DFT results

CdHg4Te5 (No. 119), biaxial ε∥ = -0.75%, (100) plane by PET-OMat-S+D3(BJ) (machine-learned potential) => cell volume per atom 35 A^3/atom
CrVO4-type PVO4, moments aligned ferromagnetically by rSCAN => largest single-site spin moment (m_max) 1.549 μB; vs observed: PVO4 (Cmcm): ordered moment 0.8 μB (for V, at 2 K, by neutron diffraction, on a powder)
AlBN2 (No. 160) by PBEsol => electron band mass 0.42 m_e
Zn2GaAl3O8 (Cm) by PBE+D4 => electron band mass 0.32 m_e
AlB2-type TaB2 (No. 191) by PET-OMat-S (machine-learned potential) => cell volume per atom 9 A^3/atom; vs observed: volume 8.90 Å³/atom (diffraction)
linnaeite (Co3S4), under uniaxial strain of -0.8% in the [001] direction by PBE => average DOS within approximately ±0.4 eV of the Fermi level 0.659 states/eV per atom, energy difference ΔE with respect to the unstrained lattice 0.367 meV/atom, uniaxial normal stress (compression negative) -1.015 GPa
paratellurite (TeO2), under uniaxial strain of -2.4% in the [110] direction by PET-OMAD-S (machine-learned potential) => cell volume per atom 14 A^3/atom; vs observed: unstrained TeO2 (P41212): volume 14.70 Å³/atom (diffraction)
MgSiN2 (No. 160) by MACE-MPA-0 (machine-learned potential) => cell volume per atom 11 A^3/atom
IrPdGeSi (No. 31) by PET-OMat-S (machine-learned potential) (remark: without LO-TO splitting) => highest Γ-point phonon frequency 377 cm-1
PbGeSi4 (Imm2) by PBEsol => formation energy from the elements 0.2 eV atom⁻¹
AuAgPb3 (No. 5), under uniaxial strain of -1.5% in the [001] direction by PBEsol => cell volume per atom 25 A^3/atom
Nb3ReS8 (R3m) by LDA => c44 21.78 GPa